Compound	Space group	System	Theory	Remark	Result	experiment
Ge7C	P3m1	(0001)-plane biaxial strain: +1.6%, cell clamped out of plane	r2SCAN	-	mean nearest-neighbour distance 2.304 Å; minimum first-shell distance around C 2.018 Å; longest C–neighbour distance in the first coordination sphere 2.318 Å	-
Pt2Pd2GeSi3	Pm	-	revPBE	doubtful: it includes the strain energy of another functional's geometry	formation energy from the elements -0.51 eV/atom	-
NaMnF3 (sodium manganese trifluoride)	Pm-3m	-	MACE-MPA-0 (machine-learned potential)	not the ground state; without LO-TO splitting	top zone-centre optical mode 460 1/cm	-
rubidium tantalum oxide (RbTa2O5)	Pmmn	at the lattice parameters of RbV2O5	PBEsol	-	N(E) within ~0.4 eV of EF 0.216 states/eV per atom	-
Hf2ZrCN2	P-3m1	-	r2SCAN	-	atomic volume 12.0 Å³ per atom	-
ScTaO4	P21/c	on the lattice of YTaO4	PBEsol	-	mh* (harmonic average over directions) 2.646 mₑ	-
hafnium tungsten molybdenum nitride (HfWMo2N4)	P2/m	biaxially strained by +0.5% in the (100) plane	SevenNet-l3i5 (machine-learned potential)	-	atomic volume 10.6 Å³ per atom	-
GeSi2O6	C222	-0.8% uniaxial deformation along [100]	MACE-MPA-0 (machine-learned potential)	-	E_strained − E_unstrained 0.374 meV atom⁻¹; uniaxial stress (+ tensile, − compressive) -1.002 GPa	-
Ta-Co compound TaCo3	R-3m	at 15 gigapascals	PBEsol	-	a-axis lattice constant 5.006 Å; unit-cell parameter c 18.21 Å; theoretical density 13.53 g/cm^3; mean nearest-neighbour distance 2.420 Å; minimum first-shell distance around Co 2.365 Å; longest Co–neighbour distance in the first coordination sphere 2.641 Å	TaCo3 (α, Cu3Au type, Pm-3m) at ambient pressure: density 12.25 g/cm³ (X-ray density, metastable phase, X-ray diffraction); TaCo3 (R-3m) at ambient pressure: a = 5.186, c = 18.87 Å (diffraction)
GaSe (gallium(II) selenide)	-	2D slab	PBE	-	lowest q = 0 optical phonon frequency ν_opt (minus sign if imaginary) 52.31 1/cm	-
AgSb3	Pm-3m	-	r2SCAN+D3(BJ)	doubtful: the k-mesh, or the interpolation on it, may be too coarse	N(E) within ~0.2 eV of EF 0.564 states/eV per atom; average Fermi velocity 7.670 10⁵ m/s	-
Ta3WC2N2	Cm	biaxially strained by -2.4% in the (100) plane	PBE	-	longest C–neighbour distance in the first coordination sphere 2.241 Å; strain perpendicular to the (100) plane 0.844 %	-
Ti-V-Co compound TiVCo2	Pmm2	(001)-plane biaxial strain: +2.4%, cell clamped out of plane	LDA	-	calculated energy gap 0.00 eV	-
gold gallium tin oxide (AuGaSn2O6)	R3	-	SevenNet-0 (machine-learned potential)	-	lowest q = 0 optical phonon frequency ν_opt (minus sign if imaginary) 70.73 1/cm	-
osmium gallium phosphide (Os2GaP)	P21	-	MACE-MPA-0 (machine-learned potential)	-	formation energy from the elements -0.09 eV/atom	-
Cd2SSe	C2/m	-	PET-OMat-S (machine-learned potential)	-	atomic volume 22.4 Å³ per atom	-
RuFe2Pd	P4/mmm	at 8 GPa	r2SCAN	doubtful	atomic volume 13.1 Å³ per atom	-
CdGa2S4 (cadmium thiogallate)	Fd-3m	-	PET-MAD-S 1.6+D3(BJ) (machine-learned potential)	without LO-TO splitting	top zone-centre optical mode 413 1/cm	CdGa2S4 (I-4): highest zone-centre phonon 367 cm⁻¹ (infrared reflectivity)
scandium copper indium oxide (ScCu2InO4)	C2/m	biaxially strained by -3% in the (010) plane	LDA	-	atomic volume 12.5 Å³ per atom	-
ordered Sn0.5Si0.5O2	Fmmm	-	PBE	doubtful	mh* (harmonic average over directions) 1.592 mₑ	-
ordered Mg0.5Zn0.5O	P3m1	-	PW91	-	mh* (harmonic average over directions) 0.860 mₑ	-
tantalum niobium carbide (TaNb2C3)	P-6m2	-	r2SCAN	-	N(E) within ~0.2 eV of EF 0.768 states/eV per atom	-
ordered InP0.2As0.8	I-4	-	PBE+D3(BJ)	without LO-TO splitting	top zone-centre optical mode 304 1/cm	-
ordered SnS1.5Se0.5	P3m1	-	GW (G0W0 from PBE)	-	calculated energy gap 1.46 eV	-